First-principles data

crystal  symmetry  system  theory  remark  result  measured
scheelite LuNbO4  I41/a  -  DFT (LDA)  doubtful: it includes the strain energy of another functional's geometry  E_f -3.54 eV/atom  -
WPt2Se4Te2  C2/m, monoclinic  -  r2SCAN+rVV10  -  bulk modulus B0 45 GPa  -
Mg4NbS4O  Cm, monoclinic  -  MACE-MPA-0 (machine-learned potential)  -  E_f -1.28 eV/atom  -
AlGaS2Te  Cc, monoclinic  -  evGW0@PBEsol  -  calculated electronic band gap 3.48 eV  -
YGeBi  Cmcm, orthorhombic  -  DFT-PBEsol  -  average volume per atom 24.7 Å3/atom  -
Sr2AgO2Cl  R-3m, rhombohedral  -  DFT-r2SCAN  doubtful  hole effective mass (harmonic mean over directions) 5.773 m_0  -
Ga5N3O3  Pmm2, orthorhombic  -  DFT (LDA)  -  CBM effective mass 0.23 m_0  -
Cd3HgSb4P4  R3m  -  LDA (VWN)  doubtful  average DOS within approximately ±0.4 eV of the Fermi level 0.382 states/eV per atom  -
HfSnS4  P-3m1, trigonal  (0001) in-plane biaxial strain of +1%  PBEsol on HSE06 bands + spin-orbit coupling  doubtful  300 K hole mobility in the direction normal to the strained plane 31.76 cm²/(V s)  -
CoSnSb  F-43m, cubic  -  SCAN  -  average DOS within approximately ±0.2 eV of the Fermi level 0.481 states/eV per atom; average vF 4.728 10⁵ m/s  -
WNbRuNi  P-1, triclinic  -  DFT-HSE06  -  average volume per atom 14.2 Å3/atom  -
Nb8Ni3Ru  C2/m, monoclinic  -  r2SCAN+rVV10  doubtful: the cell and its end members may not have kept one structure  energy relative to the composition-weighted average of Nb2Ru and Nb2Ni in their I4/mmm forms 44.33 meV per atom  -
GdY5Ag4Al2  I4/mmm, tetragonal  -  SevenNet-0 (machine-learned potential)  -  bulk modulus B0 63 GPa  -
Al3P2As  Imm2, orthorhombic  -  rMGGAC  -  hole effective mass (harmonic mean over directions) 0.411 m_0  -
BaO2  Cmcm  -  DFT-r2SCAN  -  average volume per atom 20.4 Å3/atom  BaO2 (I4/mmm): volume = 16.52 Å³/atom (diffraction)
CdHgS2  R3m  at 6 GPa  r2SCAN+D3(BJ)-ATM  -  average volume per atom 23.4 Å3/atom  -
NiWO4  P2/c  +1% biaxial strain in the (001) plane  DFT-r2SCAN  not the ground state  maximum spin magnetic moment on a single atom 1.683 μ_B; energy difference ΔE with respect to the unstrained lattice 1.907 meV per atom; mean in-plane normal stress in the tension-positive convention 2.848 GPa  NiWO4 (P2/c): ordered moment = 2.25 μB (for Ni, by neutron diffraction, on a single crystal)
Ca2Mg3Pd2  C2/m  -1% biaxial strain in the (001) plane  DFT-r2SCAN  -  average DOS within approximately ±0.2 eV of the Fermi level 0.472 states/eV per atom; energy difference ΔE with respect to the unstrained lattice 1.051 meV per atom; mean in-plane normal stress in the tension-positive convention -0.737 GPa  -
WZrGe2  P-6m2, hexagonal  -  r2SCAN+SOC  -  average vF 3.681 10⁵ m/s  -
Cs3Bi3Se5S  Cm, monoclinic  -  PET-OMAD-S (machine-learned potential)  -  isotropic shear modulus μ (Hill approximation) 17.27 GPa; Hill Young's modulus EH 44.04 GPa; max. Γ phonon freq. (computed cell) 197.2 cm^-1; energy relative to the composition-weighted average of CsBiSe2 and CsBiS2 in their R3m forms 1.151 meV per atom; ν_VRH 0.275; vL (polycrystal) 2.998 km/s  -
Ti4Ni3  P6/mmm, hexagonal  -  PET-OMat-S (machine-learned potential)  -  average volume per atom 13.8 Å3/atom  -
Al3TiRh4  P4/mmm, tetragonal  -  DFT-PBEsol  -  average DOS within approximately ±0.2 eV of the Fermi level 0.534 states/eV per atom; isotropic shear modulus μ (Hill approximation) 70.87 GPa; Hill Young's modulus EH 191.4 GPa; single-crystal elastic constant C11 340.1 GPa; single-crystal elastic constant C12 120.0 GPa; single-crystal elastic constant C13 181.4 GPa  -
Mg2PSb3  Cmc2_1, orthorhombic  -  DFT (LDA)  -  E_f 0.01 eV/atom  -
HfZr3SSe7  P3m1, trigonal  -  r2SCAN+D3(BJ)  -  cell length a 3.762 angstrom; unit cell dimension c 24.56 angstrom; crystallographic density Dx 5.718 g/cc; average nearest-neighbor distance ⟨dNN⟩ 2.662 angstrom  -
Sc2HfCu  P4/mmm, tetragonal  -  LAK  doubtful: it includes the strain energy of another functional's geometry  E_f -0.05 eV/atom  -
Pt2Cu3  R-3m, rhombohedral  (0001) in-plane biaxial strain of +2.4%  MEAM (force field)  -  lowest zone-centre optic mode frequency (negative when imaginary) 48.38 cm^-1  -
cubic HgTe  F-43m, cubic  (001) in-plane biaxial strain of -1.5%  r2SCAN+SOC  -  energy difference ΔE with respect to the unstrained lattice 1.906 meV per atom; mean in-plane normal stress in the tension-positive convention -0.584 GPa  -
Au2Al  Cmc2_1, orthorhombic  -  r2SCAN+SOC  -  average volume per atom 17.0 Å3/atom  -
Ta2RhNiCu2Al2  P-4m2, tetragonal  constrained to the Hf2RhNiCu2Al2 lattice  DFT-r2SCAN  -  resistivity ρ at 300 K 56.7 micro-ohm cm  -
Sc2AlIn  Fm-3m, cubic  -  DFT-PBEsol  without LO-TO splitting  ω_max(Γ) 251 cm^-1  -
MoWS2Se2  Cm, monoclinic  -  PET-MAD-S 1.6+D3(BJ) (machine-learned potential)  -  average volume per atom 19.3 Å3/atom  -
SrAu4P2  R-3m  -  DFT-HSE06  -  average volume per atom 19.9 Å3/atom  -